Calculated properties

PBEsol gives monoclinic Y2Ge2O7 (C2/m) a volume of 14 Å³ per atom. As measured, Y2Ge2O7 (P43212) has a volume of 13.01 Å³/atom (295 K, diffraction).
PET-MAD-S 1.6 (machine-learned potential) gives orthorhombic HfAu4Zn (Cmmm) a volume of 18 Å³ per atom.
r2SCAN gives orthorhombic La2Co4SiGe3 (Amm2) a volume of 17 Å³ per atom.
WC gives monoclinic Sc2InBN4 (Pm) a volume of 12 Å³ per atom.
r2SCAN+D3(BJ)+SOC gives orthorhombic ScPtZn (Cmcm) a volume of 17 Å³ per atom.
HSE06 gives cubic LaAlCl6 (Fm-3m) a volume of 33 Å³ per atom.
PET-OMAD-S (machine-learned potential) gives Ba2NF (R-3m) (at 4 GPa) a volume of 21 Å³ per atom.
PET-OMat-S (machine-learned potential) predicts that Sr2AuBi (Fm-3m) has a volume of 32 Å³ per atom.
MACE-MPA-0 (machine-learned potential) predicts that rhombohedral Pd3Se2 (R32) has a volume of 19 Å³ per atom.
MS-PBEl predicts that Sc2SnAs (R-3m) has a volume of 23 Å³ per atom.
SevenNet-l3i5 (machine-learned potential) gives rhombohedral AuCoO2 (R-3m) a volume of 12 Å³ per atom.
r2SCAN gives rock-salt MgSe (Fm-3m) (+2.4% [001] uniaxial strain) a volume of 21 Å³ per atom.
PBEsol predicts that tetragonal SrLu2S2H4 (I4/mmm) (+0.5% [100] uniaxial strain) has a volume of 14 Å³ per atom.
PET-OMat-S (machine-learned potential) predicts that orthorhombic ZrCu2Ni2Ga (Imm2) ((001)-plane biaxial strain: +1%) has a volume of 14 Å³ per atom.
r2SCAN predicts that tetragonal MgRh2NiC (P4/mmm) ((110)-plane biaxial strain: -1.6%) has a volume of 12 Å³ per atom.
r2SCAN predicts that hexagonal ordered Mg0.5Zn0.5O (P-6m2) (+0.8% [1-100] uniaxial strain) has a volume of 11 Å³ per atom.
MS-PBEl predicts that orthorhombic Al4CO4 (Cmc2_1) has a volume of 13 Å³ per atom. When it is measured, the volume is 12.46 Å³/atom (diffraction).
PET-OMAD-S (machine-learned potential) gives rhombohedral Te (R-3) a volume of 33 Å³ per atom. Measurements on Te (P3221) find a volume of 33.77 Å³/atom (diffraction).
HSE06 gives α-MoO3 (Pnma) a volume of 13 Å³ per atom. As measured, it has a volume of 12.68 Å³/atom (293 K, diffraction).
PET-MAD-S 1.6 (machine-learned potential) predicts that monoclinic Rb2AlGaSiGe (Cm) has a volume of 30 Å³ per atom.
r2SCAN gives hexagonal Sr2AuGa3 (P-6m2) a volume of 26 Å³ per atom.
LDA predicts that trigonal Li2InO2F (P-3m1) has a volume of 10 Å³ per atom.
r2SCAN-L predicts that orthorhombic ordered MoSi0.5Ge1.5 (Amm2) has a volume of 15 Å³ per atom.
r2SCAN gives rhombohedral Er2SbSe (R-3m) a volume of 28 Å³ per atom.